compound & space group & case & theory & volume [Å³/atom] & experimental value \\
\hline
Cs3LuCl6 & I4/m & - & r2SCAN & 37.8 & - \\
TaCI & Pmmn & - & r2SCAN+rVV10 & 22.8 & - \\
CsAgHgTe2 & Pnma & no spin & r2SCAN+rVV10 & 33.6 & - \\
ZrSc2YN4 & I4/mmm & - & r2SCAN & 12.3 & - \\
Na2CO3 & P-1 & - & PBE & 12.1 & Na2CO3 (C2/m): volume = 11.52 Å³/atom (diffraction) \\
Ba(BF4)2 & C2/m & - & r2SCAN & 12.6 & volume = 12.61 Å³/atom (200 K, diffraction) \\
TlRbBr3 & C2/m & - & r2SCAN & 34.6 & - \\
Be4Ni3Fe & P4/mmm & - & r2SCAN & 8.9 & - \\
Ni2TmB2 & C2/c & spin polarisation off & PBE & 11.9 & - \\
NiLu2Si3 & C222_1 & - & r2SCAN & 17.3 & - \\
KCsSe & P4/nmm & - & PBE & 44.7 & - \\
GaSrLiN2 & P2_1/c & - & HSEsol & 12.7 & GaSrLiN2 (C2/m): volume = 13.00 Å³/atom (diffraction) \\
AlIrLu2 & Fm-3m & - & PBE & 20.3 & - \\
YCaH5 & P4/mmm & - & r2SCANh & 10.2 & - \\
fcc lanthanum & Fm-3m & - & r2SCAN & 36.9 & volume = 37.30 Å³/atom (diffraction) \\
bismuth oxide fluoride & I4_122 & - & HSE06 & 37.0 & BiOF (P4/nmm): volume = 14.66 Å³/atom (diffraction) \\
MoAcO3 & Pnma & - & r2SCAN+U & 14.1 & - \\
AgF & Pm-3m & - & HSE06 & 13.7 & AgF (Fm-3m): volume = 14.89 Å³/atom (diffraction) \\
Bi2ZnK4 & C222_1 & - & r2SCAN+rVV10 & 39.8 & volume = 40.82 Å³/atom (293 K, diffraction) \\
VCuNaF6 & Pc & - & r2SCAN & 12.0 & - \\
AuTlSe & Cmcm & - & PBEsol & 27.9 & - \\
BaAlF5 & C2/c & - & r2SCAN & 14.0 & BaAlF5 (P212121): volume = 13.55 Å³/atom (diffraction) \\
CdHgLi2O2BrCl & Pmma & - & PBE & 19.1 & - \\
CrPt2O6 & Pm & - & r2SCAN+U & 10.4 & - \\
GaCrSe2 & R-3m & - & r2SCAN+rVV10 & 20.1 & - \\
kuksite (Pb3Zn3TeO14P2) & - & - & HSE06 & 14.0 & volume = 13.74 Å³/atom (293 K, diffraction) \\
In2FeMnO6 & Pc & - & r2SCAN & 11.3 & - \\
rubidium triiodide & Pa-3 & - & r2SCAN+rVV10 & 45.3 & - \\
CrMg2H8 & I-42m & - & PBEsol & 7.4 & - \\
RhTeI & P6_3mc & - & r2SCAN+rVV10 & 27.8 & - \\
Sc3TiAs2 & P4/mmm & - & PBE & 18.9 & - \\
MnK4O3I2 & P2_1/m & - & r2SCAN+rVV10 & 29.2 & - \\